Computed values

formula & space group & case & method & remark & result & experimental value \\
\hline
MnFe2 & C2/m & - & DFT (PBEsol) & - & unit-cell parameter a 7.716 Å; lattice parameter b 3.441 Å; unit-cell parameter c 2.450 Å; mass density 8.911 g/cm^3; mean nearest-neighbor separation 2.415 Å; angle between the a and c axes of the conventional cell 107.3 deg & - \\
rutile SnO2 & P42/mnm & -3% biaxial strain in the (001) plane & DFT (PBE) & - & unit-cell parameter a 4.676 Å; unit-cell parameter c 3.312 Å; mass density 6.914 g/cm^3; mean nearest-neighbor separation 2.031 Å; minimum distance from O to its nearest neighbors 2.031 Å; distance from O to its farthest first-shell neighbor 2.090 Å & unstrained SnO2 (P42/mnm): a = 4.736, c = 3.187 Å (diffraction), density 6.99 g/cm³ \\
magnesium zinc oxide (MgZnO₂) & R3̄m & - & DFT (PBE) & - & unit-cell parameter a 3.037 Å; unit-cell parameter c 29.73 Å; mass density 5.105 g/cm^3; mean nearest-neighbor separation 2.137 Å; minimum distance from Mg to its nearest neighbors 2.119 Å; distance from Mg to its farthest first-shell neighbor 2.138 Å & - \\
fct FePt & - & (001) in-plane biaxial strain of +1% & DFT-LDA & - & unit-cell parameter a 2.687 Å; unit-cell parameter c 3.654 Å; mass density 15.80 g/cm^3; mean nearest-neighbor separation 2.636 Å; minimum distance from Fe to its nearest neighbors 2.636 Å; distance from Fe to its farthest first-shell neighbor 2.687 Å & unstrained FePt (P4/mmm): a = 2.722, c = 3.7 Å (diffraction); unstrained FePt (tetraferroplatinum, tetragonal, P4/mmm): density 15.16 g/cm³ \\
hcp Al & P6₃/mmc & - & DFT (PBE) & - & unit-cell parameter a 2.855 Å; unit-cell parameter c 4.701 Å; mass density 2.701 g/cm^3; mean nearest-neighbor separation 2.855 Å; shortest interatomic distance involving Al 2.855 Å & Al (fcc, Fm-3m): density 2.71 g/cm³ \\
AgAuF4 & I4/mcm & - & r2SCAN meta-GGA & - & unit-cell parameter a 5.703 Å; mass density 7.221 g/cm^3; minimum distance from Ag to its nearest neighbors 2.485 Å; distance from Ag to its farthest first-shell neighbor 2.485 Å & a = 5.791, c = 10.817 Å (synchrotron powder XRD) \\
intermetallic NbWAl₁₀ & P312 & (0001) in-plane biaxial strain of +0.75% & DFT (PBE) & - & unit-cell parameter a 4.994 Å; unit-cell parameter c 8.943 Å; mass density 4.700 g/cm^3; mean nearest-neighbor separation 2.773 Å; minimum distance from Nb to its nearest neighbors 2.806 Å; distance from Nb to its farthest first-shell neighbor 2.883 Å & - \\
HfSiC₂ & P6₃mc & -1.5% [112̄0] uniaxial strain & DFT (PBEsol) & - & unit-cell parameter a 3.338 Å; unit-cell parameter c 10.78 Å; mass density 7.429 g/cm^3; mean nearest-neighbor separation 1.940 Å; minimum distance from Si to its nearest neighbors 1.855 Å; distance from Si to its farthest first-shell neighbor 2.004 Å & - \\
MgPb₂S₂Se & Imm2 & (001) in-plane biaxial strain of -3% & DFT (PBEsol) & - & unit-cell parameter a 3.879 Å; lattice parameter b 5.697 Å; unit-cell parameter c 12.58 Å; mass density 6.948 g/cm^3; mean nearest-neighbor separation 2.734 Å; minimum distance from Mg to its nearest neighbors 2.583 Å & - \\
Ga₃P₂N & Cc & - & DFT (PBEsol) & - & unit-cell parameter a 6.259 Å; lattice parameter b 10.89 Å; unit-cell parameter c 6.210 Å; mass density 4.729 g/cm^3; mean nearest-neighbor separation 2.096 Å; angle between the a and c axes of the conventional cell 108.8 deg & - \\
intermetallic Gd₁₂Ni₆In & Im3̄ & - & PBE+U & - & unit-cell parameter a 9.852 Å & a = 9.743 Å \\
zirconium molybdenum iron germanide (ZrMo₃Fe₃Ge₆) & Cmm2 & - & DFT (PBE) & not the ground state & unit-cell parameter a 5.205 Å; lattice parameter b 9.209 Å; unit-cell parameter c 8.412 Å; mass density 8.091 g/cm^3; mean nearest-neighbor separation 2.607 Å & - \\